First-principles data

WC gives TaV (space group Pm-3m) (remark: doubtful: it includes the strain energy of another functional's geometry) an alloy formation energy referenced to the Im-3m phases of vanadium and tantalum of 25.54 meV per atom.
PBE+D3(BJ) gives CdCl2-type CdBr2 (space group R-3m) (+1.5% uniaxial strain along [11-20]) (remark: without LO-TO splitting) a highest optical phonon frequency at Γ of 158 1/cm.
r2SCAN predicts that cubic perovskite CsCaF3 (space group Pm-3m) (remark: doubtful) has a hole effective mass (harmonic mean over directions) of 3.597 m_0.
r2SCAN gives Sc4As3P (space group Pm-3m) (remark: doubtful: it includes the strain energy of another functional's geometry) a formation energy from the elements of -1.62 eV/atom.
PBE+D3(BJ) predicts that ZnSiN2 (space group P3m1) (+2% biaxial strain in the (0001) plane, other dimensions held) has an electron effective mass m* of 0.25 m_0.
PET-MAD-S 1.6 (machine-learned potential) predicts that MgGeN2 (space group R-3m) has a volume of 9.4 Å³ per atom.
PBEsol gives IrO2 (space group P42/mnm) a formation energy from the elements of -0.88 eV/atom. In the lab, it shows a formation enthalpy of -242.7 kJ/mol (298.15 K).
PBE+D3(BJ) gives beta-ZrNCl (at 1.5 GPa) an a of 3.588 Å, a lattice parameter c of 26.90 Å, a mass density of 4.673 g/cm^3, a mean NN distance of 2.326 Å, a minimum first-shell coordination distance d_min of Cl of 2.738 Å and a longest Cl–X distance (X = first-shell neighbor) of 3.053 Å. In experiments on ZrNCl (R-3m) at ambient pressure, a = 3.604, c = 27.672 Å (diffraction).
PBEsol predicts that BaSrCl4 (space group P4/mmm) has a longitudinal wave velocity of the polycrystalline aggregate of 3.963 km/s, a vt (polycrystal) of 1.995 km/s and a Debye temperature from elastic constants of 215.6 K.
PBEsol gives Al (at 12 GPa) a bulk modulus B0 of 133 GPa. As measured, Al (Fm-3m) at ambient pressure has a bulk modulus of 70 GPa.
HSE06 gives B2 IrGa a calculated band gap of 0.00 eV.
r2SCAN gives ZrNb3C4 (space group Pmmm) a volume of 11.7 Å³ per atom.
PBEsol predicts that InP (-2.4% uniaxial strain along [110]) has a mass density of 4.831 g/cm^3, a mean NN distance of 2.529 Å, a minimum first-shell coordination distance d_min of P of 2.529 Å, a longest P–X distance (X = first-shell neighbor) of 2.540 Å and an average transverse strain of 0.671 %. Measurements on unstrained InP (F-43m) find a density of 4.79 g/cm³ (300 K).
PET-OMAD-S (machine-learned potential) predicts that 2H-CuScO2 (space group P63/mmc) has a volume of 12.5 Å³ per atom. When it is measured, the volume is 12.79 Å³/atom (250 K, diffraction).
LDA gives InBPSb (space group P3m1) (remark: doubtful: the gap is so narrow that the bands may be inverted) a hole effective mass (harmonic mean over directions) of 0.193 m_0.
PBEsol predicts that hexagonal MgB2 has a lowest Γ-point phonon frequency excluding acoustic modes (imaginary reported as negative) of 342.5 1/cm and an electronic MFP λe (T = 300 K) of 19.73 nm.